AlCd3Pt4 (I4/mmm) by PET-OMAD-S (machine-learned potential) (remark: without LO-TO splitting) => highest zone-center phonon frequency 255 cm-1
SrAl2Zn2Ga2 (R-3m) by PET-OMat-S (machine-learned potential) => elastic constant C44 21.49 GPa, Poisson's ratio (Hill average) 0.343, longitudinal speed of sound in a polycrystal 3.646 km/s, transverse speed of sound in a polycrystal 1.781 km/s, elastic Debye temperature 217.3 K
ordered AlP0.75As0.25 (P-4m2), -0.8% uniaxial deformation along [100] by MN12-SX => calculated smallest direct gap 2.223 eV
CuInPd2 (I4/mmm) by N12 => volume 15.2 Å³/atom
GeHfV (P4/nmm) by WC (remark: doubtful: it includes the strain energy of another functional's geometry) => formation energy -0.67 eV/atom
α-PbO2-type SnO2 (Pbcn) by r2SCAN (remark: without LO-TO splitting) => highest zone-center phonon frequency 744 cm-1; vs measured: SnO2 (P42/mnm): highest zone-centre phonon 781 cm⁻¹ (Raman)
ordered Zr0.5Ti0.5Se2 (P2/m) by HSE06+D3(BJ) (remark: doubtful: the gap is so narrow that the bands may be crossed or inverted) => calculated band gap 0.07 eV
Ba4BrFN2 (R-3m) by r2SCAN+SOC => formation energy -1.73 eV/atom
S3SeSnTi (Pm), 2 GPa by rVV10 => lattice constant a 5.574 Å, lattice constant b 3.591 Å, lattice constant c 6.459 Å, density 4.390 g/cm³, mean distance to the nearest neighbour 2.513 Å, shortest distance from Ti to its first shell of neighbours 2.454 Å
CaKO4RbSn (P2/m) by r2SCAN => lattice constant a 5.872 Å, lattice constant b 3.345 Å, lattice constant c 6.516 Å, density 4.701 g/cm³, mean distance to the nearest neighbour 2.304 Å, β of the conventional cell 106.5 °
C8La (P6/mmm) by vdW-DF3-opt2 => formation energy -0.10 eV/atom
CoInTi2 (F-43m) by HSEsol (remark: doubtful) => net magnetic moment 0.51 μB/atom
B2 MgSc by LDA => volume 21.6 Å³/atom
CdNaO4P (I-4) by vdW-DF3-opt2 => volume 15.5 Å³/atom; vs measured: CdNaO4P (Pna21): volume 12.71 Å³/atom (diffraction)
CuPt2Zn (Cmmm) by HSE06 => bulk modulus 191 GPa
IrNiSb (P4/nmm) by vdW-DF2 => volume 17.5 Å³/atom